DFT results

revTPSS run on Na₃BN₂ [P2₁/c, #14], -0.8% biaxial strain in the (100) plane finished: calculated energy band gap = 1.86 eV
MACE-MPA-0 (machine-learned potential) run on GeSi3 [R3m], -1.2% biaxial strain in the (0001) plane finished: E_strained − E_unstrained = 3.573 meV atom⁻¹, average in-plane stress (tensile positive) = -2.306 GPa
PET-OMat-S (machine-learned potential) run on Sn2GeSi [P3m1], at 3 GPa finished: average volume per atom = 27.5 Å^3/atom
MACE-MPA-0 (machine-learned potential) run on Cd3SSe2 [Cm], -0.5% uniaxial strain along [001] finished: E_strained − E_unstrained = 0.129 meV atom⁻¹, uniaxial stress (+ tensile, − compressive) = -0.288 GPa
DFT-PBEsol run on CrP (chromium monophosphide) [P6̄m2, #187] finished: formation energy = -0.60 eV/atom [experiment: CrP (Pnma): formation enthalpy -106.7 kJ/mol, or -0.5529 eV/atom (298 K, relative to red phosphorus)]
DFT-r2SCAN run on ReSeTe, two-dimensional crystal finished: near-Fermi-level density of states (DOS, window half-width ≈ 0.2 eV) = 0.738 states/eV per atom
DFT-PBEsol run on Sn₂Cu₂Ni₃Co [Pm, #6], +2.4% biaxial strain in the (010) plane finished: distance from Sn to its farthest first-shell neighbor = 2.760 Å, strain component in the direction normal to (010) = -2.068 %
DFT (LDA) run on InScY₂N₄ [P2/m, #10], -2.4% biaxial strain in the (001) plane finished: direction-averaged hole mass m_h (harmonic mean) = 0.423 mₑ, E_strained − E_unstrained = 19.89 meV atom⁻¹, average in-plane stress (tensile positive) = -10.74 GPa
PET-OMAD-S (machine-learned potential) run on MoP (molybdenum phosphide) [P6̄m2, #187], +0.8% uniaxial strain along [0001] finished: average volume per atom = 14.1 Å^3/atom [experiment: unstrained MoP (P-6m2): volume 14.35 Å³/atom (diffraction)]
DFT (LDA) run on Mo4S3Te5 [Cm], -3.6% uniaxial strain along [010] finished: calculated direct band gap = 0.841 eV
PBE0@PBE run on Ge₃Si₃N₈ [R3, #146] finished: calculated energy band gap = 5.06 eV
DFT-r2SCAN run on Mn2HgGe [Pmmm] finished: near-Fermi-level density of states (DOS, window half-width ≈ 0.2 eV) = 0.667 states/eV per atom, average v_F = 3.939 10⁵ m/s, DOS spin polarization near E_F = -46.82 %, largest atomic spin magnetic moment = 3.627 μ_B
MACE-MPA-0 (machine-learned potential) run on NbZrSr₂O₆ [I4/m, #87] finished: average volume per atom = 14.0 Å^3/atom
DFT-PBEsol run on spinel cadmium chromium selenide [Fd3̄m, #227] finished: average volume per atom = 21.8 Å^3/atom [experiment: volume 22.12 Å³/atom (diffraction)]
DFT-PBE run on CoHfSi [F4̄3m, #216], on the lattice of VCoSi finished: near-Fermi-level density of states (DOS, window half-width ≈ 0.2 eV) = 1.651 states/eV per atom, average v_F = 1.755 10⁵ m/s, largest atomic spin magnetic moment = 0.000 μ_B
PET-OMat-S (machine-learned potential) run on FePt [Pm3̄m, #221], on the lattice of MnFe finished: single-crystal elastic constant C11 = 345.2 GPa, single-crystal elastic constant C12 = 639.3 GPa, single-crystal elastic constant C44 = 330.2 GPa
vdW-DF run on Zn2AsBr [R3m], +2.25% uniaxial strain along [11-20] finished: average volume per atom = 28.9 Å^3/atom
DFT-PBEsol run on Pb₂RbPBr₂ [P6̄m2, #187] finished: formation energy = -0.82 eV/atom
DFT-PBEsol run on SiGe [P3m1], +3.6% uniaxial strain along [11-20] finished: average Poisson strain = -0.829 %
PET-MAD-S 1.6 (machine-learned potential) run on K₃P (potassium phosphide) [P6₃/mmc, #194], +3.6% shear strain between [1-100] and [0001] finished: E_strained − E_unstrained = 1.093 meV atom⁻¹, τ_shear = 0.252 GPa
MS2 run on In [I4/mmm] finished: near-Fermi-level density of states (DOS, window half-width ≈ 0.2 eV) = 0.444 states/eV per atom, average v_F = 15.55 10⁵ m/s
PBE+D3(BJ) run on LuAlO₃ [P3m1, #156] finished: formation energy = -3.20 eV/atom
DFT-PBE run on WRuN₂ [P4/mmm, #123], on the lattice of ZrWN2 finished: near-Fermi-level density of states (DOS, window half-width ≈ 0.2 eV) = 0.884 states/eV per atom, average v_F = 3.302 10⁵ m/s
PET-OMAD-S (machine-learned potential) run on Cd₃SeTe₂ [P3m1, #156] finished: modulus of rigidity (Hill average) = 14.16 GPa, Young's modulus (Voigt–Reuss–Hill average) = 38.32 GPa, single-crystal elastic constant C11 = 66.67 GPa, single-crystal elastic constant C12 = 33.69 GPa, single-crystal elastic constant C13 = 30.04 GPa, single-crystal elastic constant C33 = 70.56 GPa
DFT-r2SCAN run on V₃Al₃N₈ [P6̄, #174] finished: average volume per atom = 12.4 Å^3/atom
DFT-PBEsol run on Na₃PSe₄ (sodium tetraselenophosphate) [I4̄3m, #217], on the lattice of Na3SbSe4 finished: calculated energy band gap = 1.24 eV
GW (G0W0@PBE) run on 2H-molybdenum ditelluride, at 0.5 GPa finished: calculated energy band gap = 0.93 eV [experiment: MoTe2 (2H, P63/mmc) at ambient pressure: band gap 1.0 eV]
DFT-PBE run on NbTiSr₂O₆ [P4/mmm, #123], -2.4% biaxial strain in the (110) plane finished: near-Fermi-level density of states (DOS, window half-width ≈ 0.2 eV) = 0.187 states/eV per atom
PET-OMAD-S (machine-learned potential) run on Mo3InTe3 [P63/m] (remark: without LO-TO splitting) finished: maximum zone-center phonon frequency (no LO-TO splitting) = 268 1/cm
MEAM (force field) run on B2 CoFe [Pm-3m], +1% biaxial strain in the (001) plane (remark: without LO-TO splitting) finished: maximum zone-center phonon frequency (no LO-TO splitting) = 285 1/cm
DFT (LDA) run on ZrSiO4 [I41md] finished: minimum optical phonon frequency ω_min at the Γ point (imaginary modes negative) = -124.6 1/cm, relative permittivity ε_r (electronic contribution, averaged over directions) = 4.621, zero-frequency electronic refractive index (directional average) = 2.150, birefringence Δn (n_e − n_o) = 0.049 [experiment: ZrSiO4 (phase not stated): electronic permittivity 3.8 (from refractive index squared); ZrSiO4 (zircon, I41/amd): refractive index 1.95 (at 589 nm), size of the birefringence 0.059 (at 589 nm, high type)]
DFT-r2SCAN run on AlInN2 [Cm], +1.5% biaxial strain in the (001) plane, other dimensions held finished: electron effective mass m* = 0.18 mₑ